Calculated properties

compound; symmetry; case; functional; remark; result; measured
Co2Mn2TiZr; Imm2; -; DFT-PBEsol; -; calculated band gap 0.00 eV; -
CrTa2HfC4; C2/m; -; DFT-PBEsol; -; energy of formation -0.52 eV per atom; -
In2O3; C2/m; under an applied pressure of 8 GPa; AM05; -; calculated band gap 0.79 eV; In2O3 (Ia-3) at ambient pressure: band gap 2.61 eV
TiZrO4; P2_1; shear strain of +1.12% between the [010] and [001] directions; DFT (r2SCAN); -; "energy relative to the unstrained cell 0.356 meV/atom; shear stress 0.964 GPa"; -
HgAg2SiS3Se; Cm; -; DFT (r2SCAN); -; lowest optical phonon at the zone centre (negative if imaginary) 18.99 cm⁻¹; -
Ta2TiSi2C5; P3m1; at 5 GPa; DFT (r2SCAN); -; volume 12.1 Å³ per atom; -
BaHfAs2O8; P-3m1; -; DFT-PBEsol; -; elastic Debye temperature 351.1 K; -
Ti4SnSiN2; P-6m2; -; DFT-PBEsol; -; bulk modulus 172 GPa; -
Sn2MnSe3S3; Cm; -; DFT-PBEsol; -; calculated band gap 0.00 eV; -
AgCu; P21/m; -0.75% uniaxial strain along [001]; MACE-MPA-0 (machine-learned potential); -; volume 15.1 Å³ per atom; -
Ni3PdPt; Imm2; -; MACE-MPA-0 (machine-learned potential); without LO-TO splitting; top optical phonon 224 cm⁻¹; -
Ga3Ca2Sr2GeN4; Pm; using the Sr2Ca2Si3GeN4 cell parameters; DFT-PBEsol; -; density of states within about 0.4 eV of the Fermi level 0.180 states/eV per atom; -
Sn2CSi5; Cmm2; -; SevenNet-0 (machine-learned potential); -; energy of formation 0.31 eV per atom; -
MgCoIrSn; F-43m; -; HLE17; -; net moment 0.26 μB per atom; -
L12-ordered PtFe3; -; up-up-down magnetic order; BEEF-vdW; -; net moment 0.66 μB per atom; Fe0.75Pt0.25 (Pm-3m): saturation moment per atom 2.15 μB
LuCa3NP2; Immm; -; DFT (r2SCAN); -; energy of formation -1.45 eV per atom; -
L10 CoPt; P4/mmm; -; SCAN+rVV10; -; "density of states within about 0.2 eV of the Fermi level 0.704 states/eV per atom; mean Fermi velocity 4.850 10⁵ m/s; spin polarisation near the Fermi level -57.19 %; largest spin moment on one atom 2.151 μB"; ordered moment 1.7 μB (for Co, on a powder)
TeSO4; C2/c; -; SevenNet-l3i5+D3(BJ) (machine-learned potential); -; energy of formation -1.03 eV per atom; -
Ti3Fe4Si; Im-3m; under an applied pressure of 15 GPa; DFT (r2SCAN); -; density of states within about 0.2 eV of the Fermi level 0.105 states/eV per atom; -
Al2Au2Li2Sr; R-3m; using the SrMg2Au2Al2 cell parameters; hybrid DFT (HSE06); -; calculated band gap 0.00 eV; -
PdCo3; P-6m2; -; PET-OMat-S (machine-learned potential); -; "shear modulus (Hill average) 81.92 GPa; Young's modulus (Hill average) 213.2 GPa; elastic constant C11 302.5 GPa; elastic constant C12 135.8 GPa; elastic constant C13 103.7 GPa; elastic constant C33 318.7 GPa"; -
InS; P-3m1; -; DFT (LDA); -; volume 24.9 Å³ per atom; InS (Pnnm): volume 23.29 Å³/atom (diffraction)
Ga5AgCu3; I-4m2; -; PET-OMAD-S (machine-learned potential); -; lowest optical phonon at the zone centre (negative if imaginary) 56.82 cm⁻¹; -
CoCr4Ta5; P4/mmm; -; PET-OMat-S (machine-learned potential); -; energy of formation -0.07 eV per atom; -